First-principles data

## ordered Hf0.4Zr0.4Ti0.2S2 [R-3m]
SevenNet-l3i5 (machine-learned potential) results
lowest optical-branch frequency at the BZ center (negative for an imaginary mode): 16.19 cm⁻¹

## 2H-tungsten ditelluride [P63/mmc]
DFT (LDA) results
formation energy per atom: 0.00 eV atom⁻¹
experiment: WTe2 (Pmn21): formation enthalpy -0.131 eV/atom (single crystal, 298.15 K, fluorine combustion calorimetry)

## Al4P3N [Amm2]
DFT-PBE results
remark: doubtful
Debye characteristic temperature from elastic data: 550.5 K

## GeTiO4 [Cmmm]
DFT-PBEsol results
lowest optical-branch frequency at the BZ center (negative for an imaginary mode): 111.1 cm⁻¹

## K2PbSnF6 [P4/mmm]
DFT (r2SCAN) results
formation energy per atom: -2.56 eV atom⁻¹

## TaNbW2 [C2/m], C2/m order with 67% unlike pairs
WC results
electronic DOS in a window of about ±0.4 eV centered on the Fermi energy: 0.659 states/eV per atom

## NbRu2Co3 [P3m1]
DFT-PBEsol results
magnetic moment per atom: 0.52 μB/atom

## GeSn2 [P-3m1], at 1.5 GPa
PET-OMAD-S (machine-learned potential) results
volume: 29.7 Å^3/atom

## rutile titanium dioxide [P42/mnm]
DFT-PBEsol results
remark: doubtful: it includes the strain energy of another functional's geometry
energy difference ΔE relative to the anatase polymorph: 21.07 meV atom⁻¹

## Sn2AsBr [Amm2], +1.5% uniaxial deformation along [100]
DFT (LDA) results
energy relative to the unstrained structure: 0.671 meV atom⁻¹
tension-positive uniaxial stress: 0.693 GPa

## wurtzite CuCl [P63mc], +1.5% biaxial strain in the (0001) plane
GFN1-xTB (tight binding) results
volume: 21.2 Å^3/atom
experiment: unstrained CuCl (P63mc): volume 21.25 Å³/atom (diffraction)

## ordered Ge0.75Sn0.25O2 [P2/m]
DFT (LDA) results
computed bandgap energy: 1.10 eV

## LuLaTe6, sheet, +1.2% biaxial strain in its plane
DFT-PBE results
E_vac − E_F: 5.32 eV

## KLaHf2O6 [I-42m], +1.5% uniaxial deformation along [001]
DFT-PBE results
volume: 13.9 Å^3/atom

## VSnTiSe6 [P3m1]
DFT (LDA) results
electronic DOS in a window of about ±0.2 eV centered on the Fermi energy: 0.403 states/eV per atom
spin polarisation in the vicinity of the Fermi level: 42.85 %
maximum spin magnetic moment on a single atom: 1.131 Bohr magnetons

## Cd2Sb2O7 (cadmium pyroantimonate) [Fd-3m], +2% uniaxial deformation along [001]
DFT-PBEsol results
volume: 12.6 Å^3/atom

## Co2PBr [R3m]
SevenNet-l3i5 (machine-learned potential) results
volume: 16.2 Å^3/atom

## ordered Mg0.5Zn0.5O [P3m1], (0001)-plane biaxial strain: -1%
DFT-PBE results
volume: 12.2 Å^3/atom

## BiPS4 (bismuth thiophosphate) [Cmcm]
DFT (r2SCAN) results
remark: doubtful
CBM effective mass: 0.61 m₀

## Al6C3O2 [R-3m]
MACE-MPA-0 (machine-learned potential) results
volume: 12.1 Å^3/atom

## MgSc4CdAl2 [R-3m], -2% biaxial strain in the (10-10) plane
DFT (LDA) results
lattice strain perpendicular to the (10-10) planes: 1.293 %

## Ge2YGaTe5 [R3m]
DFT (LDA) results
formation energy per atom: -0.46 eV atom⁻¹

## MnVO2S2 [Pm]
DFT-PBEsol results
volume: 12.8 Å^3/atom

## spinel zinc silicate
DFT-PBE results
computed E_g^dir: 2.642 eV
experiment: Zn2SiO4 (willemite, R-3): band gap 5.4 eV

## CuPt-ordered In2AsSb [R3m]
LAK results
remark: doubtful: it includes the strain energy of another functional's geometry
formation energy per atom: -0.36 eV atom⁻¹

## GeSiO4 [P21], -1.6% biaxial strain in the (001) plane
DFT-PBEsol results
CBM effective mass: 0.55 m₀

## TiAl2 [Cmmm]
DFT (r2SCAN) results
volume: 15.7 Å^3/atom
experiment: volume 16.09 Å³/atom (diffraction)

## 1T-titanium ditelluride [P-3m1]
DFT (LDA) results
volume: 24.7 Å^3/atom
experiment: volume 26.76 Å³/atom (diffraction)

## HfMo3N4 [P-3m1], (0001) biaxial strain, ε_∥ = -4.5%, ε_⊥ = 0
DFT (r2SCAN) results
mean NN distance: 2.132 angstrom
shortest Mo–X distance (X in the first shell): 2.121 angstrom
largest Mo–ligand distance in the first coordination shell: 2.140 angstrom

## Cu2O [Pn-3m], -1.5% uniaxial strain along [111]
GW (G₀W₀@LDA) results
computed E_g^dir: 1.352 eV
experiment: unstrained Cu2O (Pn-3m): band gap 2.2 eV (0 K)

## ordered Sn0.5Si3Ge1.5C2 [R3m]
DFT-PBE results
electronic DOS in a window of about ±0.4 eV centered on the Fermi energy: 0.256 states/eV per atom

## ScAuTi2O6 [I-42m]
DFT-PBE results
computed bandgap energy: 0.65 eV